Computed values

r²SCAN run on orthorhombic ZnGeN2, temperature: 300 finished: c-axis κ_lat at 300 K from first-principles Boltzmann transport (r²SCAN) = 66.59 W/m·K
r²SCAN, over all directions run on BaCa2MgCd5AsP5 [P3m1, trigonal] finished: effective mass of electrons = 0.23 m0
r²SCAN+rVV10 run on KAu [P63/mmc, hexagonal] finished: shear modulus = 11 GPa, Young's modulus = 30 GPa
Boltzmann equation in r²SCAN run on La3YO6 [R-3, rhombohedral] finished: coherence fraction κC/(κP + κC) at 300 K from r2SCAN BTE calculations = 6.00 %, ratio of maximum to minimum directional lattice thermal conductivity at 300 K from the Boltzmann transport equation with the r2SCAN functional = 1.16, r2SCAN BTE phonon thermal conductivity κph in the direction of poorest heat conduction at 300 K = 6.59 W/m·K, mean phonon Γ/ω at 300 K (r2SCAN BTE) = 2.20 %, avg. lattice thermal conductivity (LTC) at 300 K with the r2SCAN meta-GGA = 7.3 W/m·K
r²SCAN+rVV10 run on MgSb [Pbca, orthorhombic] finished: mass per unit volume = 4.29 g/cc, energy relative to competing phases = 44 meV atom⁻¹, cohesive energy (E_coh) = 2.67 eV/atom
PBEsol against the same mixture relaxed again run on ZrBe2 [P6/mmm], compare: mixture finished: PBEsol energy relative to the mixture of competing phases = 37 meV atom⁻¹
r²SCAN run on Pb6ZrO8 [P21/c] finished: bulk modulus K = 25 GPa
r²SCAN+U run on BiVO4 [P21/c, monoclinic] finished: average volume per atom = 14.3 Å^3/atom [lab value: BiVO4 (Pbcn): volume 13.44 Å³/atom (diffraction)]
r²SCAN run on half-Heusler NbCoSb [F-43m] finished: transport spin polarization (negative if minority spins dominate) = 96 %, minimum plasma energy ħω_p over all directions = 3.02 eV, largest principal value of the plasma frequency tensor = 3.02 eV, ρ0λ = 14.2 10⁻¹⁶ Ω m², resistivity × electron MFP, best axis = 14.2 10⁻¹⁶ Ω m², resistivity scaling figure of merit ρ0 × λ (worst axis) = 14.2 10⁻¹⁶ Ω m²
linear response in r²SCAN run on Tm5Pb3Ge [C2/m, monoclinic] finished: electron-phonon coupling constant λ (r2SCAN) = 0.30
Boltzmann equation in r²SCAN run on θ-Al2O3 [C2/m, monoclinic], temperature: 300 finished: average κL at 300 K (BTE, r2SCAN) = 37.89 W/m·K, r2SCAN BTE phonon thermal conductivity κph in the direction of poorest heat conduction at 300 K = 28.21 W/m·K, ratio of maximum to minimum directional lattice thermal conductivity at 300 K from the Boltzmann transport equation with the r2SCAN functional = 1.76, mean phonon Γ/ω at 300 K (r2SCAN BTE) = 0.71 %, coherence fraction κC/(κP + κC) at 300 K from r2SCAN BTE calculations = 1.17 % [lab value: Al2O3 (R-3c): thermal conductivity 30 W/(m K) (300 K)]
r²SCAN+rVV10 run on Er7Ga2Si6 [Immm] (remark: 4f moments left out) finished: magnetic moment per atom = 0.00 μ_B/atom